As measured, unstrained Ca2SnO4 (Pbam) has a volume of 13.02 Å³/atom (diffraction). PET-MAD-S 1.6 (machine-learned potential) predicts that the calcium tin oxide Ca2SnO4 (Pbam) (-3% (001) biaxial strain) has a volume per atom of 12.5 Å³/atom. HSE06 predicts that BaSrPt intermetallic (I4mm) (cell parameters taken from BaSrCu) has a density of states within about 0.2 eV of the Fermi energy of 0.518 states/eV per atom. MACE-MPA-0 (machine-learned potential) predicts that Li2BaCaSbAs (C2/m) has a shear modulus (VRH average) of 25.64 GPa, a VRH Young's modulus of 62.43 GPa, a maximum zone-centre vibrational frequency of the computational cell of 366.5 cm-1, an energy relative to the composition-weighted average of Li2BaCaAs2 and Li2BaCaSb2 in their P-3m1 forms of 15.17 meV atom⁻¹, a ν (Hill average) of 0.217 and a longitudinal sound speed in the polycrystalline material of 4.132 km s⁻¹. MS-B86bl gives W3Ti intermetallic (Pm-3n) a volume per atom of 16.0 Å³/atom. LAK gives As1 O3 Y1 (R3m) a volume per atom of 17.7 Å³/atom. TM gives Cd1 Mg1 S1 Te1 (Pmm2) (-2.25% (100) biaxial strain) a volume per atom of 27.8 Å³/atom. EAM (force field) predicts that PtPdCo3Ni intermetallic (R3m) has a volume per atom of 12.3 Å³/atom. r²SCAN+SOC gives Ag1 Au4 Ba2 Cd2 Zn1 (C222) a volume per atom of 24.5 Å³/atom. AM05 predicts that Mo3Ni2 intermetallic (C2/m) has a density of states within about 0.2 eV of the Fermi energy of 0.523 states/eV per atom. QSGW predicts that YScO3 (Imma) has a computed lowest direct bandgap of 6.542 eV. PBEsol predicts that the strontium iron oxide Sr3Fe2O5 (Immm) (at 2 GPa) (remark: doubtful) has a volume per atom of 13.2 Å³/atom. MACE-MPA-0 (machine-learned potential) predicts that In1 Ni2 Pt2 Sc2 Zn1 (P-4m2) has a volume per atom of 16.0 Å³/atom.